Computed values

compound & space group & functional & volume [Å³/atom] & expt. \\
\hline
Ba$_{2}$Au$_{2}$Ge & Cmcm, No. 63 & r2SCAN meta-GGA & 30.8 & - \\
BaTa$_{4}$O$_{6}$ & P4/mmm, No. 123 & r2SCAN meta-GGA & 13.0 & - \\
C15 HfW$_{2}$ & Fd$\bar{3}$m, No. 227 & r2SCAN meta-GGA & 18.2 & volume 18.28 Å³/atom (diffraction) \\
Cu$_{4}$S$_{3}$ & P6$_{3}$/m, No. 176 & r2SCAN meta-GGA & 19.1 & - \\
Sb$_{2}$P$_{9}$ & C2/c, No. 15 & vdW-DF3-opt2 & 24.0 & - \\
alpha′-NaV$_{2}$O$_{5}$ & - & r2SCAN meta-GGA & 12.1 & volume 12.12 Å³/atom (diffraction) \\
GaAlAs$_{2}$O$_{8}$ & P$\bar{1}$, No. 2 & r²SCAN+rVV10 & 9.0 & - \\
Zr$_{2}$NbN$_{3}$ & P$\bar{3}$m1, No. 164 & GGA-PBEsol & 11.3 & - \\
MoO$_{3}$ (molybdic anhydride) & C2, No. 5 & r2SCAN meta-GGA & 14.9 & MoO3 (Pnma): volume 12.68 Å³/atom (diffraction) \\
Ni$_{4}$ZnGa$_{3}$ & Cmmm, No. 65 & r2SCAN meta-GGA & 11.8 & - \\
Nb$_{7}$VO$_{20}$ & Immm, No. 71 & GGA-PBEsol & 13.8 & - \\
Co2Ge & I4/mmm & r2SCAN meta-GGA & 11.8 & - \\
Al2O3 & R-3 & r2SCAN meta-GGA & 9.9 & Al2O3 (R-3c): volume 8.48 Å³/atom (diffraction) \\
Mn$_{2}$ZrTe$_{4}$ & P2$_{1}$/m, No. 11 & r²SCAN+rVV10 & 26.2 & - \\
Er$_{3}$SiSe$_{2}$ & Immm, No. 71 & r2SCAN meta-GGA & 23.5 & - \\
CuRhP$_{2}$O$_{7}$ & P2$_{1}$, No. 4 & r²SCAN+rVV10 & 11.5 & - \\
MgHgSc$_{2}$S$_{4}$Cl$_{2}$ & C2/m, No. 12 & HSEsol & 25.5 & - \\
Tl$_{2}$Ge$_{5}$S$_{6}$ & P2$_{1}$/c, No. 14 & vdW-DF3-opt2 & 23.1 & - \\
YCu$_{3}$S$_{3}$ & Pnma, No. 62 & r2SCAN meta-GGA & 17.2 & - \\
SrCa$_{2}$Pb$_{4}$S$_{7}$ & C2/m, No. 12 & r²SCAN+rVV10 & 25.6 & - \\
Sc2Ti2N4H & Fd-3m & r2SCAN meta-GGA & 9.5 & - \\
In$_{7}$As$_{5}$Te$_{3}$ & P3m1, No. 156 & r²SCAN+rVV10 & 30.6 & - \\
Ca3WO6 & R3 & r2SCAN meta-GGA & 13.3 & Ca3WO6 (P21/c): volume 12.91 Å³/atom (diffraction) \\
CaY$_{2}$Co$_{2}$Si$_{3}$O$_{12}$ & I4$_{1}$/acd, No. 142 & r²SCANh & 11.0 & - \\